Sc8O11 (P-1) by r²SCAN (remark: without LO-TO splitting) => highest zone-center phonon 661 cm-1
GaITe (Pnnm) by r2SCAN+rVV10 (remark: without LO-TO splitting) => highest zone-center phonon 236 cm-1
B$_2$BaHfO$_6$ (R-3c) by r²SCAN (remark: without LO-TO splitting) => highest zone-center phonon 1262 cm-1
FeSbSe (P2$_1$/c) by r²SCAN (remark: without LO-TO splitting) => highest zone-center phonon 321 cm-1
HfLi$_2$O$_6$W (R3) by r²SCAN (remark: without LO-TO splitting) => highest zone-center phonon 904 cm-1
CsFI (I4/mmm) by r²SCAN (remark: without LO-TO splitting) => highest zone-center phonon 238 cm-1
mercuric tellurite (HgTeO$_3$) (Aem2) by r2SCAN+rVV10 (remark: without LO-TO splitting) => highest zone-center phonon 699 cm-1
O$_2$SrTl$_2$ (R-3m) by r²SCAN (remark: without LO-TO splitting) => highest zone-center phonon 425 cm-1
LiNa$_2$Nb$_3$O$_9$ (P3c1) by r²SCAN (remark: without LO-TO splitting) => highest zone-center phonon 912 cm-1
calcite-type scandium orthoborate by r²SCAN (remark: without LO-TO splitting) => highest zone-center phonon 1235 cm-1
C$_4$Cl$_2$Hg$_2$N$_4$Zn$_3$ (Cm) by r2SCAN+rVV10 (remark: without LO-TO splitting) => highest zone-center phonon 2280 cm-1
BiS$_3$Sb (R3m) by r²SCAN (remark: without LO-TO splitting) => highest zone-center phonon 275 cm-1
B$_3$LuO$_6$ (Ibam) by r2SCAN+rVV10 (remark: without LO-TO splitting) => highest zone-center phonon 1427 cm-1
ZnMoO4 (P2/c) by LDA (remark: without LO-TO splitting) => highest zone-center phonon 875 cm-1 [observed: highest zone-centre phonon = 878 cm⁻¹ (powder, FT-Raman)]
Al$_4$B$_6$O$_{15}$ (R3) by r²SCAN (remark: without LO-TO splitting) => highest zone-center phonon 1420 cm-1
tetragonal BiOI (P4/nmm) by r²SCAN (remark: without LO-TO splitting) => highest zone-center phonon 450 cm-1
Na$_2$O$_{11}$Ti$_5$ (C2/m) by PBEsol (remark: without LO-TO splitting) => highest zone-center phonon 956 cm-1
RbLuS2 (R-3m) by r²SCAN (remark: without LO-TO splitting) => highest zone-center phonon 286 cm-1
CsCuZnS2 (I-4m2) by r2SCAN+rVV10 (remark: without LO-TO splitting) => highest zone-center phonon 295 cm-1
O$_7$SeTe$_2$ (Pmn2$_1$) by r2SCAN+D4 (remark: without LO-TO splitting) => highest zone-center phonon 909 cm-1
Bi$_2$ILaO$_4$ (P4/mmm) by r2SCAN+D4 (remark: without LO-TO splitting) => highest zone-center phonon 506 cm-1
Cs2NaInF6 (Fm-3m) by HSE06 (remark: without LO-TO splitting) => highest zone-center phonon 477 cm-1
TiGeO4 (Pmmm) by r²SCAN (remark: without LO-TO splitting) => highest zone-center phonon 847 cm-1
KAgO (I4/mmm) by r²SCAN (remark: without LO-TO splitting) => highest zone-center phonon 502 cm-1
Br$_5$LiPb$_2$ (C2/c) by r2SCAN+rVV10 (remark: without LO-TO splitting) => highest zone-center phonon 262 cm-1
BaF$_5$IPb$_2$ (P4/nmm) by r²SCAN (remark: without LO-TO splitting) => highest zone-center phonon 372 cm-1
Tl2I3Br (P4/nmm) by r2SCAN+rVV10 (remark: without LO-TO splitting) => highest zone-center phonon 171 cm-1
3R-CCl$_2$Lu$_2$ by r2SCAN+D4 (remark: without LO-TO splitting) => highest zone-center phonon 561 cm-1
CaInCl3 (R-3) by r2SCAN+rVV10 (remark: without LO-TO splitting) => highest zone-center phonon 242 cm-1
NaNbO$_2$ (P6$_3$/mmc) by r²SCAN (remark: without LO-TO splitting) => highest zone-center phonon 698 cm-1
IO$_5$Pa (P2$_1$2$_1$2$_1$) by r²SCAN (remark: without LO-TO splitting) => highest zone-center phonon 808 cm-1
BeGeO$_4$Pb (I-4) by r²SCAN (remark: without LO-TO splitting) => highest zone-center phonon 832 cm-1